First-principles data

## trigonal Pt4Te7S [P3], Se_Te defect (site 2 of 3), on 1 of 21 sublattice sites
r²SCAN+D3(BJ) results
density of states within about 0.4 eV of the Fermi level: 0.353 states/eV per atom

## rhombohedral Au6AsPS6 [R3]
DFT (r2SCAN) results
remark: doubtful
mean electron effective mass: 0.34 electron masses

## trigonal MgZn3O4 [P3m1]
HSE06@PBE results
calculated smallest direct gap: 2.997 eV
experimental value: MgZn3O4 (alloy, P63mc): band gap = 3.83 eV (film, optical absorption)

## rhombohedral Co4GeSi3 [R3], Fe_Co defect (next to 6 Co, 1 Ge and 6 Si), on 1 of 16 sublattice sites
DFT-PBE results
calculated gap between filled and empty levels: 0.000 eV

## rocksalt lead telluride (001) [Fm-3m], 9.7 Å thick
LAK results
calculated smallest direct gap: 1.003 eV
experimental value: bulk PbTe (rocksalt, Fm-3m): smallest direct gap = 0.32 eV (300 K)

## orthorhombic germanium monosulfide, two-dimensional structure, 2 layers thick
PBE0@PBE results
calculated smallest direct gap: 2.791 eV
experimental value: bulk GeS (Pnma): smallest direct gap = 1.59 eV (single crystal, 295 K, photoreflectance)

## CuBrI [P-4m2], Te substituting for Br, 1 in 8
rVV10 results
density of states within about 0.4 eV of the Fermi level: 0.902 states/eV per atom

## orthorhombic CoNiB2 (100) [Pmn21], 8.9 Å thick
DFT-PBEsol results
mean distance to the nearest neighbour: 1.922 Å
distance between the film's outermost nuclei: 7.378 Å
shortest distance between two atoms: 1.774 Å

## diamond-cubic germanium (111), 13.3 Å thick hydrogen-passivated film
DFT-PBE results
electron affinity: 4.2 eV

## tetragonal La2FeCoSi2 [P-4m2], Pt_Co defect, on 1 of 4 sublattice sites
SevenNet-l3i5 (machine-learned potential) results
substitution energy: -0.7 eV

## Ni3Au2 [R-3m], (10-11) surface, 7.0 Å film
EAM (force field) results
surface energy: 1.3 J/m²

## orthorhombic NaLiBaCa5N2 [Amm2]
PET-OMAD-S (machine-learned potential) results
formation energy: -0.5 eV per atom

## orthorhombic YSc2AlN4 [Pmm2]
PET-OMat-S (machine-learned potential) results
highest zone-centre vibration of the computed cell: 665.9 cm⁻¹

## rhombohedral InGaSeTe [R3m]
r²SCAN+D3(BJ) results
volume: 30 Å³ per atom

## tetragonal CsPbBr2Cl [P4/mmm]
PET-OMAD-S (machine-learned potential) results
volume: 39 Å³ per atom

## Cu2Sb-type MnAlGe [P4/nmm], (100) surface, 5.8 Å film
DFT (LDA) results
remark: doubtful: it includes the strain energy of another functional's geometry
surface energy: 1.8 J/m²

## orthorhombic Ba3Al2Si2 [Immm], Ge_Si defect, 10% Ge-doped
DFT-PBEsol results
density of states within about 0.4 eV of the Fermi level: 0.532 states/eV per atom

## Ru2NiCu [R-3m], (11-20) surface, 5.2 Å film
DFT-PBE results
work function: 4.2 eV

## orthorhombic In3Ga2P5 [Imm2]
DFT (r2SCAN) results
remark: doubtful: it includes the strain energy of another functional's geometry
formation energy: -0.4 eV per atom

## Ga3AsSb2 [P3m1], (11-20) surface, 4.2 Å film
PET-OMat-S (machine-learned potential) results
surface energy: 0.4 J/m²

## monoclinic FeCoB2 [P21/m]
DFT-PBE results
volume: 8 Å³ per atom

## tetragonal TiCrN2 (110) [P4/mmm], 4.2 Å thick
MACE-MPA-0 (machine-learned potential) results
surface energy: 1.2 J/m²

## tetragonal Ca2HgSn [I4/mmm]
PET-MAD-S 1.6 (machine-learned potential) results
highest zone-centre vibration of the computed cell: 222.6 cm⁻¹

## InGaAlAsSb2 [Cm]
MACE-MPA-0 (machine-learned potential) results
volume: 30 Å³ per atom